Ti3Pd (space group Pm-3n) by BEEF-vdW (remark: doubtful: the average over energy may be far from the value at the Fermi level itself, and can even change the other way) => density of states within about 0.2 eV of the Fermi level 1.412 states/eV per atom
Mo1 Zr5 (space group C2/m, monoclinic), +1.2% biaxial strain in the (001) plane by PET-OMat-S (machine-learned potential) => volume 22 Å³ per atom
K2 Rb1 Se4 Ta1 (space group I-42m, tetragonal) by AM05 => energy of formation -1.1 eV per atom
Mo3WN4 (space group P-6m2), +0.8% uniaxial strain along [11-20] by r²SCAN => lattice constant c 2.851 Å, density 10.78 g/cm³, mean distance to the nearest neighbour 2.160 Å, shortest distance from W to its first shell of neighbours 2.164 Å, longest distance from W to its first shell of neighbours 2.170 Å, mean transverse strain -0.178 %
Al2 B5 N6 P1 (space group R3m, rhombohedral), -1.5% biaxial strain in the (0001) plane by optB88-vdW => calculated band gap 0.0 eV
O2 Pb1 V1 (space group R-3m, rhombohedral), +2% uniaxial strain along [11-20] by HSE06 (remark: doubtful: the cells may be in different spin or electronic states, so their differences needn't come from the stated change) => density of states within about 0.2 eV of the Fermi level 0.100 states/eV per atom, spin polarisation near the Fermi level 22.97 %, energy relative to the unstrained cell -6.379 meV/atom, uniaxial stress, positive in tension 0.531 GPa
Cd2 O8 Sn3 (space group C2/m, monoclinic) by vdW-DF3-opt2 (remark: doubtful) => hole mass (harmonic mean over directions) 2.877 m_e
Ga1 O6 P1 Sr2 (space group I4/m, tetragonal), on the lattice of Sr2GaSbO6 by r²SCAN => mean distance to the nearest neighbour 2.004 Å, mean distance from the P site to its 6 nearest neighbours 1.816 Å
Cd1 Zr4 (space group I4/mmm, tetragonal) by MACE-MPA-0 (machine-learned potential) => energy of formation -0.1 eV per atom
lithium metatantalate (LiTaO3) (space group Cmmm, orthorhombic) by SevenNet-l3i5 (machine-learned potential) => volume 13 Å³ per atom [experiment: LiTaO3 (R3c): volume = 10.56 Å³/atom (diffraction)]
Al1 Ru1 Ta1 (space group Imma, orthorhombic) by HSE06 => energy of formation -0.5 eV per atom
Ba2 Cd1 O3 (space group C2/c, monoclinic) by r²SCAN (remark: without LO-TO splitting) => top optical phonon 567 cm⁻¹
Cd2 Fe3 Si1 (space group R-3m, rhombohedral) by vdW-DF-cx => volume 14 Å³ per atom
PtIn2 (space group Fm-3m) by LDA (VWN) => density of states within about 0.2 eV of the Fermi level 0.387 states/eV per atom, mean Fermi velocity 11.16 10⁵ m/s
ordered Cs0.5Rb0.5KAuSb (space group Pm, monoclinic), -1% biaxial strain in the (001) plane by r²SCAN => lattice constant a 6.499 Å, lattice constant b 6.845 Å, lattice constant c 7.048 Å, density 5.215 g/cm³, mean distance to the nearest neighbour 3.126 Å, shortest distance from Au to its first shell of neighbours 2.658 Å
LiHS (space group Ama2) by r²SCAN+D4 => energy of formation -0.9 eV per atom [experiment: LiHS (phase not stated): formation enthalpy = -254.4 kJ/mol]